In experiments on Cu2GeS3 (Cc), the formation enthalpy is -214 kJ/mol (by electromotive force measurements). Calculations on monoclinic Cu2GeS3 with PET-OMat-S (machine-learned potential) yield an energy of formation of -0.33 eV/atom.